According to r²SCAN, LaScO3 (space group Imma) has a volume of 13.3 Å³/atom. Experiment gives LaScO3 (Pnma) a volume of 13.31 Å³/atom (diffraction).

According to PET-OMat-S+D3(BJ) (machine-learned potential), sphalerite zinc telluride has a volume of 28.2 Å³/atom. In the lab, ZnTe (F-43m) shows a volume of 28.22 Å³/atom (diffraction).

According to M06-HF, In2AlN3 (space group #119) has a calculated smallest direct gap of 7.813 eV.

According to WC, K2RbYI6 (space group #146) has a calculated smallest direct gap of 3.516 eV.

At the HSE06 level, InAuNiSn (space group #156) (+1.5% biaxial strain in the (11-20) plane, other dimensions held) shows a density of states within about 0.2 eV of the Fermi level of 0.408 states/eV per atom, a mean Fermi velocity of 9.564 10⁵ m/s and a mean in-plane stress, positive in tension of 3.262 GPa.

According to MS-PBEl, HfTaNbC3 (space group I4mm) has a calculated band gap of 0.00 eV.

According to r²SCAN+D3(BJ), Lu2TaNbO8 (space group #3) has a volume of 11.7 Å³/atom.

According to PBEsol, tetragonal monostrontium ruthenate (space group #140) (+1% biaxial strain in the (110) plane) has a lowest optical phonon at the zone centre (negative if imaginary) of -74.96 cm⁻¹.

According to PBEsol, V2Ir3 (space group #139) has a volume of 13.9 Å³/atom.

According to PBEsol, YInN2 (space group #141) (remark: doubtful: two programs disagree under PBEsol) has a static dielectric constant of 49.1.

According to r²SCAN, LaHfNbO6 (space group #163) has a hole mass (harmonic mean over directions) of 1.898 m_e.

At the LDA level, anticotunnite dilithium oxide (+1.6% uniaxial strain along [100]) shows a volume of 7.5 Å³/atom. When unstrained Li2O (Fm-3m) is measured, the volume is 8.22 Å³/atom (diffraction).

At the HSE06 level, In2GaSbAs2 (space group #119) shows a calculated band gap of 0.24 eV.

According to r²SCAN+rVV10, Ti4NbCo3 (space group #123) has a spin polarisation near the Fermi level of 27.68 % and a largest spin moment on one atom of 1.395 μB.

At the PBEsol level, ScBS3 (space group C2/m) shows a bulk modulus of 85 GPa.

At the PBEsol level, B2 CoAl (space group Pm-3m) shows a transverse speed of sound in a polycrystal of 4.462 km/s and an elastic Debye temperature of 657.0 K. In experiments on it, the Debye temperature is 630 K (calorimetric, adiabatic low-temperature calorimetry).

At the LDA level, LuCo2Ge2 (space group I4/mmm) (+1.5% uniaxial strain along [001]) shows a volume of 14.6 Å³/atom.

According to PBEsol+D3(BJ), CuGa2AsS2 (space group #119) has a volume of 19.5 Å³/atom.

At the PBEsol level, Rb2AsF5 (space group I4mm) (on the lattice of Cs2AsF5) shows a lowest optical phonon at the zone centre (negative if imaginary) of -25.42 cm⁻¹.

According to r²SCAN, TiMoGe2Si2 (space group C2) has a density of states within about 0.2 eV of the Fermi level of 0.353 states/eV per atom, a Drude plasma energy (mean over directions) of 2.814 eV and a resistivity times mean free path, ρλ (mean over directions) of 24.43 10⁻¹⁶ Ω m².

At the HSE06 level, Be4CdTe5 (space group #119) (-1.6% uniaxial strain along [001]) shows a lowest optical phonon at the zone centre (negative if imaginary) of 42.42 cm⁻¹.

According to vdW-DF-C09, L12 TiPt3 has a density of states within about 0.4 eV of the Fermi level of 0.707 states/eV per atom.

According to PBEsol, Nb3Co2Ga3 (space group #189) has an elastic constant C13 of 149.8 GPa, an elastic constant C33 of 226.1 GPa, an elastic constant C44 of 102.8 GPa, a largest spin moment on one atom of 0.617 μB, a Poisson's ratio (Hill average) of 0.312 and a longitudinal speed of sound in a polycrystal of 5.693 km/s.

According to AM05, InAl3Sb2P2 (space group #156) has a formation energy of -0.19 eV/atom.

At the MACE-MPA-0 (machine-learned potential) level, Nd2PSb (space group P4/mmm) (remark: not the ground state) shows a formation energy of -1.28 eV/atom.

According to HSE06+D3(BJ), HfTeHBr (space group R3m) has a calculated band gap of 2.06 eV.

According to HSE06, Li2HgS2 (space group I4/mmm) has a volume of 20.8 Å³/atom.

According to PBEsol, Si2Ge3C (space group #44) has a volume of 17.8 Å³/atom.

At the G0W0+BSE level, chalcopyrite magnesium silicon nitride shows a refractive index at 589 nm with excitons of 2.123.

At the PBEsol level, InB3Sb2As2 (space group #160) shows a lowest optical phonon at the zone centre (negative if imaginary) of 39.34 cm⁻¹.

At the LDA level, FeSi (space group Pm-3m) shows a density of states within about 0.2 eV of the Fermi level of 0.358 states/eV per atom.

At the r²SCAN level, MgHg2MnTe4 (space group #115) (remark: not the ground state) shows a volume of 34.1 Å³/atom.